How well do first-principles methods describe Na3WN3 (Cc)?

Formation energy. Calculations give -0.443 eV/atom with hybrid DFT (HSE06), -0.474 eV/atom with DFT-PBE, -0.609 eV/atom with DFT (r2SCAN), -0.5 eV/atom with HSE06+D3, -0.636 eV/atom with PET-MAD-S 1.6 (machine-learned potential) and -0.62 eV/atom with r2SCAN+rVV10. Experiment gives -358.7 kJ/mol, or -0.5311 eV/atom (formation enthalpy, high-temperature calorimetry).

Volume. Calculations give 15.72 Å³/atom with DFT-PBE, 15.89 Å³/atom with MACE-MPA-0 (machine-learned potential), 14.43 Å³/atom with HSE06+D3, 15.29 Å³/atom with hybrid DFT (HSE06), 15.19 Å³/atom with DFT (r2SCAN) and 14.99 Å³/atom with r2SCAN+rVV10. Experiment gives 15.37 Å³/atom (293 K, diffraction).